DFT results

zinc aluminum selenide (ZnAl2Se4) (I-4, #82), point defect V_Al[0] (site 1 of 2), 35-site supercell / DFT-PBE / average outward displacement of the defect's nearest neighbors -0.021 angstrom / maximum host-atom displacement 0.071 angstrom
Cu3TaTe3Se (R3m, #160) / DFT-r2SCAN (remark: doubtful: it includes the strain energy of another functional's geometry) / heat of formation -0.40 eV per atom
LiMnF3 (P6_322, #182) / PBE+U (remark: not the ground state) / largest atomic spin magnetic moment 4.729 μ_B
zinc-blende aluminum arsenide (F-43m, #216), (110) surface plane, 6.0 Å thin film / HSE06@PBE / CBM depth below vacuum 4.88 eV; vs experiment: AlAs (zincblende, F-43m): electron affinity 3.5 eV (298 K)
Al2Ga2NAs3 (C2, #5) / DFT-PBE / mean shortest distance from Ga to any other atom 2.072 angstrom / mean shortest distance from Al to any other atom 1.932 angstrom
rock-salt CdS (Fm-3m) / r²SCAN+D4 / cell volume per atom 20.1 Å3/atom; vs experiment: CdS (F-43m): volume 24.81 Å³/atom (diffraction)
HfTiZrNbO8 (P2) / SevenNet-l3i5 (machine-learned potential) / cell volume per atom 13.6 Å3/atom
HfZrC2 (R-3m), neutral C vacancy, 28-atom cell, from the pure elements / DFT-PBE / defect formation energy 1.21 eV